First-principles data

HfZr2SnC4 (space group P3m1) | LDA (remark: doubtful: it includes the strain energy of another functional's geometry) | ΔHf: 0.03 eV atom⁻¹
Nb4CuGaC2 (space group P-6m2) | PBEsol | ΔHf: -0.44 eV atom⁻¹
AgNi2Co3 (space group P4/mmm) | PBEsol | ΔHf: 0.20 eV atom⁻¹
TiSi3C4 (space group Cm) | optB88-vdW (remark: doubtful: it includes the strain energy of another functional's geometry) | ΔHf: -0.19 eV atom⁻¹
ScIn3Bi2O4 (space group Amm2) | r2SCAN+rVV10 | ΔHf: -1.45 eV atom⁻¹
ZrTiVN3 (space group Imm2) | PBEsol | ΔHf: -1.60 eV atom⁻¹
CaHfN2 (space group R-3m) | HSE06 | ΔHf: -1.72 eV atom⁻¹
Ti4RuCu3 (space group P4mm) | PBEsol | ΔHf: -0.16 eV atom⁻¹
Mg2AsP7 (space group P1) | TPSS | ΔHf: -0.35 eV atom⁻¹
BaAuGe (space group P63/mmc) | HSE06 (remark: doubtful: it includes the strain energy of another functional's geometry) | ΔHf: -0.64 eV atom⁻¹
TaNbVSi6 (space group P2) | PET-MAD-S 1.6 (machine-learned potential) | ΔHf: -0.47 eV atom⁻¹
Sr4MgAsP7 (space group Cm) | r2SCAN | ΔHf: -0.94 eV atom⁻¹
Ba2LaTaO6 (space group C2/m) | LDA | ΔHf: -3.50 eV atom⁻¹
LaSc2H3At6 (space group Cm) | r2SCAN (remark: doubtful: it includes the strain energy of another functional's geometry) | ΔHf: -1.23 eV atom⁻¹
Mg2TiZn6 (space group P6/mmm) | vdW-DF | ΔHf: -0.20 eV atom⁻¹
BaAg2SnS4 (space group I222) | OFR2 | ΔHf: -0.88 eV atom⁻¹
ScPt2Zn3 (space group P6/mmm) | PBEsol | ΔHf: -0.66 eV atom⁻¹
Ag2GaAlO4 (space group I-4) | vdW-DF | ΔHf: -1.68 eV atom⁻¹
Hg2SiS4 (space group I-42m) | SevenNet-0+D3(BJ) (machine-learned potential) | ΔHf: -0.46 eV atom⁻¹
LuInS2 (space group R3m) | PBEsol | ΔHf: -1.38 eV atom⁻¹
Cu3Pt (space group I4/mmm) | PBEsol | ΔHf: -0.11 eV atom⁻¹ [experimental value: Cu3Pt (Pm-3m): formation enthalpy -43.19 kJ/mol (powder, direct synthesis calorimetry)]
MnPdCuGe2 (space group I-4m2) | SevenNet-l3i5 (machine-learned potential) | ΔHf: 0.01 eV atom⁻¹
TaRuAl (space group Imma) | r2SCAN | ΔHf: -0.41 eV atom⁻¹
Y3AlIn2O9 (space group Cc) | PBEsol | ΔHf: -2.88 eV atom⁻¹